Within MACE-MPA-0 (machine-learned potential), Fe3Co4Pt3 [P3m1, trigonal] is found to have a shear modulus (Hill average) of 57.92 GPa, a Young's modulus (Hill average) of 157.6 GPa, an elastic constant C11 of 298.4 GPa, an elastic constant C12 of 192.1 GPa, an elastic constant C13 of 111.1 GPa and an elastic constant C33 of 287.1 GPa.
Within AM05, ZrNbCN [Pmma] is found to have a theoretical band gap of 0.00 eV.
CuBSSe [Cc, monoclinic] was studied in HSE06, where its theoretical smallest direct gap equals 2.394 eV and its median energy of the optical transitions equals 6.753 eV.
Within PBEsol, RuZr5N5 [C2/m, monoclinic] is found to have a volume of 12.5 Å³/atom.
Within HSE12, URhIn [P-62m, hexagonal] is found to have a density of states within about 0.2 eV of the Fermi level of 0.538 states/eV per atom, a spin polarisation near the Fermi level of 2.66 % and a largest spin moment on one atom of 2.072 μB.
PbTi2SnO6 [Amm2, orthorhombic] (uniaxially strained by -1.5% along [100]) was studied in DD-r2SCANH, where its theoretical band gap equals 2.93 eV.
W3MoN4 [Pmm2] was studied in PBEsol, where its volume equals 10.0 Å³/atom.
W2CoNi2Si4 [P3m1, trigonal] was studied in vdW-DF-cx, where its volume equals 13.9 Å³/atom.
Within PET-OMat-S (machine-learned potential), Ba5In [P4/mmm, tetragonal] (uniaxially strained by -1% along [100]) is found to have a volume of 55.8 Å³/atom.
RbUO3Cl [P21/m, monoclinic] was studied in PBEsol, where its volume equals 20.7 Å³/atom. As measured, RbUO3Cl (P21/m) has a volume of 20.88 Å³/atom (296 K, diffraction).
K2CdSnI6 [R3, rhombohedral] ((0001) biaxial strain, ε = -1%) was studied in HSE06, where its strain normal to the (0001) plane equals 1.350 %.
KTiTe2 [R3m, rhombohedral] (same cell size and shape as KZrTe2) was studied in TPSS, where its net moment equals 0.25 μB/atom.
Sc4AuCu2Zn [R-3m, rhombohedral] was studied in HSE06, where its density of states within about 0.2 eV of the Fermi level equals 0.521 states/eV per atom, its shear modulus (Hill average) equals 47.91 GPa, its Young's modulus (Hill average) equals 122.2 GPa, its elastic constant C11 equals 164.4 GPa, its elastic constant C12 equals 59.17 GPa and its elastic constant C13 equals 49.67 GPa.
Within WC, ScNb4Fe5 [P4/mmm, tetragonal] is found to have an energy of formation of -0.14 eV/atom.
C4H6Cl10Si4 [P-1, triclinic] (under 8 GPa) was studied in rVV10 (remark: without LO-TO splitting), where its top optical phonon equals 3050 cm-1.
NiCu3Ru5 [Imm2, orthorhombic] ((001) biaxial strain, ε = -0.5%) was studied in r2SCAN, where its volume equals 12.6 Å³/atom.
Within PBEsol, Sr2FeCuP2 [P-6m2, hexagonal] (remark: not the ground state) is found to have a density of states within about 0.2 eV of the Fermi level of 0.778 states/eV per atom, a spin polarisation near the Fermi level of -67.35 %, a shear modulus (Hill average) of 39.70 GPa, a Young's modulus (Hill average) of 100.3 GPa, an elastic constant C11 of 133.7 GPa and an elastic constant C12 of 44.65 GPa.
TaW7 [P4/mmm, tetragonal] ((100) biaxial strain, ε = +2%) was studied in LDA, where its volume equals 15.9 Å³/atom.
Sn3Zn2Te5 [R-3m, rhombohedral] was studied in HSE06, where its density of states within about 0.2 eV of the Fermi level equals 0.105 states/eV per atom.
Within rVV10, C6Cl6 (hexachlorobenzene) [P21/c, monoclinic] is found to have a volume of 17.9 Å³/atom.
ordered GaP0.75As0.25 [R3m, rhombohedral] was studied in PBEsol, where its volume equals 20.7 Å³/atom.
Within r2SCAN+D3(BJ), C2N2O2Se [Pnma, orthorhombic] (under 1 GPa) is found to have a mean electron mass of 2.08 m_e.
Within PBEsol, VPt7 [Fm-3m, cubic] (under 8 GPa) is found to have a density of states within about 0.2 eV of the Fermi level of 1.362 states/eV per atom, a spin polarisation near the Fermi level of 27.46 % and a largest spin moment on one atom of 1.163 μB.
YbBi2O4I [P4/mmm, tetragonal] was studied in optPBE-vdW, where its energy of formation equals -1.82 eV/atom.
Within LDA, PbGe4SiN8 [I-4, tetragonal] (remark: doubtful: it includes the strain energy of another functional's geometry) is found to have an energy of formation of -0.22 eV/atom.
Within HLE16, Rh4P4Se3S [R3, rhombohedral] is found to have a hole mass (harmonic mean over directions) of 0.380 m_e.
Within PBEsol, Li3AsO4 (trilithium arsenate) [P-43n, cubic] ((001) biaxial strain, ε = -1.5%) is found to have an onset of strong absorption (10 per μm) of 4.784 eV, a reflectance at 589 nm of 9.052 %, a refractive index at 589 nm of 1.861, an extinction coefficient at 589 nm of 0.000, a refractive index at 193 nm of 1.997 and an extinction coefficient at 193 nm of 0.798.
C16H22Br6F2P2Sn [P-1, triclinic] was studied in rVV10, where its volume equals 13.3 Å³/atom.
Ag2ZnSiS2Te2 [Pm, monoclinic] was studied in PET-MAD-S 1.6 (machine-learned potential), where its shear modulus (Hill average) equals 17.70 GPa, its Young's modulus (Hill average) equals 47.42 GPa, its highest zone-centre vibration of the computed cell equals 451.4 cm⁻¹, its energy relative to the Fmm2 order equals 4.530 meV/atom, its Poisson's ratio (Hill average) equals 0.340 and its longitudinal speed of sound in a polycrystal equals 3.735 km/s.
HfWO4 [P4/nmm, tetragonal] was studied in r2SCAN, where its density of states within about 0.4 eV of the Fermi level equals 0.685 states/eV per atom.
Within PBEsol, Y6Cu2ZnAg3 [I4mm, tetragonal] is found to have a lattice constant a of 4.968 Å, a lattice constant c of 21.23 Å, a density of 6.652 g/cm³ and a mean distance to the nearest neighbour of 3.022 Å.
VMoSiC3 [P3m1, trigonal] was studied in r2SCAN, where its volume equals 11.5 Å³/atom.